1. GeSi2O6 in C2, #5, using the SnSi2O6 cell parameters: HSE06@PBE theoretical E_g (direct) 6.262 eV
2. Ge5Si11 in Pm, -0.5% biaxial strain in the (001) plane: GLLB-SC harmonic mean of the directional hole effective masses 0.185 m₀
3. InFe3 in Pm-3m, #221, using the Pt3In cell parameters: GGA-PBEsol density of electronic states g(E) within roughly 0.2 eV on either side of the Fermi level 0.851 states/eV per atom, avg. Fermi velocity v_F 2.516 10⁵ m/s, spin polarization ratio near the Fermi energy -46.20 %, maximum site-projected spin moment 2.566 Bohr magnetons
4. LiFePO4 in I-4: GGA-PBE net magnetization 0.6 μ_B/atom; vs experiment: LiFePO4 (orthorhombic olivine, Pnma): saturation moment per atom = 0.6286 μB (single crystal, in a saturating field, 5 K, pulsed-field magnetization)
5. silicon(IV) sulfide in Pa-3, #205: DFT-LDA volume per atom 15 Å^3/atom; vs experiment: SiS2 (I-42d): volume = 21.34 Å³/atom (diffraction)
6. GaInMn4O7 in P6_3/mmc, #194: PBE+U volume per atom 13 Å^3/atom
7. AuAgTe in Cmcm, #63: SevenNet-0 (machine-learned potential) lowest ω_opt(Γ) (< 0 if imaginary) 12.01 cm-1
8. As2O3, sheet: PBEsol+D3(BJ) theoretical E_gap 3.9 eV
9. zinc blende Si0.5Ge0.5 in F-43m, #216: GFN1-xTB (tight binding) Hill-averaged shear modulus G_H 39.11 GPa, VRH Young's modulus 100.2 GPa, energy difference ΔE with respect to the Cm phase 18.01 meV atom⁻¹
10. CoAgAl in P3m1, +2.4% biaxial strain in the (0001) plane: GGA-PBE net magnetization 0.3 μ_B/atom
11. Sb2S2Te in I4/mmm, #139, pressurized to 4.5 GPa: r²SCAN volume per atom 24 Å^3/atom
12. α-vanadia, (100) in-plane biaxial strain of -0.5%: GGA-PBE harmonic mean of the directional hole effective masses 3.210 m₀, strain energy 0.204 meV atom⁻¹, average in-plane stress (tensile positive) -0.508 GPa